Computed values

r2SCAN run on Cd2Yb3As2Se2 (R-3m, no. 166), neutral Se vacancy (V_Se) finished: change in total supercell magnetisation on introducing a vacancy = 0.00 Bohr magnetons
r2SCAN run on NiFeNb2Si2 (Pmc21, no. 26) finished: cell volume per atom = 13.5 Å³ per atom
HSE06 run on Al5Sc4YLa5SiO23N (C2, no. 5) finished: calculated bandgap = 3.96 eV
r2SCAN+rVV10 run on calcium cyanamide (CaCN2) (P63/mmc, no. 194) finished: magnetic moment = 0.00 μB/atom
r2SCAN+U+rVV10 run on KNi2TiO7As (R-3, no. 148) finished: density ρ = 4.26 g/cm³, ΔE vs. competing phases = 5 meV/atom
r2SCAN run on Co15Pt5Cu7Ge (P-3m1) finished: B_0 = 198 GPa
HSE06 run on magnesium hafnate (MgHfO3) (R-3, no. 148) finished: magnetic moment = 0.00 μB/atom
r2SCAN+rVV10 run on SnGe4Si3 (I-42m, no. 121) finished: formation energy per atom = 0.04 eV/atom
RPBE run on IrPtSn4 (P4/mmm) (remark: on (101)) finished: PZC (RPBE) = -0.59 V, double-layer capacitance (RPBE) = 16.1 μF/cm²
r2SCAN+rVV10 run on Al4Cd5S11 (C2, no. 5) finished: B_0 = 47 GPa
r2SCAN run on chalcopyrite SnMgAs2 (I-42d, no. 122), (110)-oriented surface finished: r2SCAN molecular adsorption energy of H2O = -1.23 eV
r2SCAN run on Pd3NaSi2 (Imma, no. 74) finished: cell volume per atom = 16.4 Å³ per atom
r2SCAN+rVV10 run on AlGaSe3 (P31c, no. 159) finished: barrier height for layer gliding = 0.40 meV Å⁻²
derived from HSE06, and from the study of self-trapping (r2SCAN, with the carrier's self-interaction removed), with any spin-orbit correction run on RbCsTe2O2F10 (P1, no. 1) finished: calculated bandgap with any SOC correction, minus the depth of the hole polaron level = 1.98 eV
HSE06 run on LaSr2H5O (Imm2, no. 44) finished: magnetic moment = 0.00 μB/atom
r2SCAN+rVV10 run on SnIn8Cd2Se3S13 (R3m, no. 160) finished: cell volume per atom = 23.7 Å³ per atom
r2SCAN run on A15 V3Si (Pm-3n) finished: G = 87 GPa, Young's modulus E = 228 GPa; vs measured: Young's modulus 213 GPa (ultrasonic)
r2SCAN+D4 run on HgAu2 (Cmcm, no. 63) finished: calculated bandgap = 0.00 eV
HSE06 run on AlLiSi2As4 (P-42c, no. 112) finished: calculated direct gap E_g^dir = 1.29 eV, calculated energy gap including spin-orbit interaction = 1.02 eV
r2SCAN run on Ga4CoFe18Te4 (P4/mmm, no. 123) finished: B_0 = 103 GPa
DD-r2SCANH with spin-orbit coupling run on HfGe2MoTe3O2F16 (C2) finished: DD-r2SCANH minimum direct gap minus fundamental gap = 0.01 eV
PBEsol run on Sc2Ni2Cu5 (C2/m) finished: magnetic moment = 0.00 μB/atom
r2SCAN run on CoTiGe (Pnma, no. 62) finished: formation energy per atom = -0.57 eV/atom
r2SCAN run on GaNiPt2 (I4/mmm, no. 139) finished: formation energy per atom = -0.45 eV/atom
r2SCAN+rVV10 run on CdRa2O3 (Cmc21, no. 36) finished: formation energy per atom = -2.15 eV/atom
r2SCAN run on Ag4FeIr3S8O32 (C2/m, no. 12) finished: density ρ = 5.03 g/cm³, ΔE vs. competing phases = 2 meV/atom, cohesive energy (E_coh) = 4.31 eV/atom
r2SCAN run on Hf3Ti3N5 (C2/m), dilute O solute finished: solution energy of O on the N site = -4.72 eV, E_sol(O_N) at the solubility limit = 0.76 eV, volume change per O atom substituting for N = -1.0 Å3
r2SCAN+rVV10 run on LaSr3O4 (P4/mmm, no. 123), (110)-oriented surface finished: E_vac − E_F = 2.90 eV
r2SCAN run on CoFe2 (P4/mmm, no. 123), (102)-oriented surface finished: surface energy γ = 2.80 J/m²
r2SCAN run on Ir3YbB (Pm-3m, no. 221) finished: formation energy per atom = -0.56 eV/atom
r2SCAN+rVV10 run on aluminum antimonate (AlSbO4) (Pna21, no. 33) finished: G = 128 GPa, Young's modulus E = 324 GPa
r2SCAN+rVV10 run on Ti5Ru10Sn2Si3 (C2/m), (001) surface finished: surface energy γ = 2.90 J/m²